Simulation summary

- trigonal MoWNb4 in P-3m1, No. 164: optB86b-vdW volume 17 Å³ per atom
- rhombohedral Si2GeSn in R3m, No. 160, 2 GPa: WC volume 23 Å³ per atom
- hexagonal SrO in P6_3/mmc, No. 194: PBEsol volume 17 Å³ per atom [expt.: SrO (Fm-3m): volume = 17.19 Å³/atom (298 K, diffraction)]
- orthorhombic Cu3Ba2S5 in Cmmm, No. 65, +3% (001) biaxial strain: N12 volume 24 Å³ per atom